DFT results

As measured, Mo2N (I41/amd) has a formation enthalpy of -69.61 kJ/mol (powder, 298 K, combustion calorimetry).
Task: estimate the LDA result for Mo2N [I41/amd].
Answer: formation energy -0.58 eV/atom

Task: estimate the PBE result for Co$_3$NiSi$_4$ [#4] ((100)-plane biaxial strain: +1.5%).
Answer: lattice constant a 4.398 Å, lattice constant b 4.525 Å, lattice constant c 9.055 Å, density 6.409 g/cm³, mean distance to the nearest neighbour 2.331 Å and shortest distance from Co to its first shell of neighbours 2.313 Å

Task: estimate the PET-OMat-S (machine-learned potential) result for PbHfO$_2$S [#123] (at 3 GPa).
Answer: volume 17.2 Å³/atom

Q: What does AM05 give for rock salt hafnium nitride [#225]?
A: The density of states within about 0.2 eV of the Fermi level is 0.292 states/eV per atom and the mean Fermi velocity is 11.27 10⁵ m/s.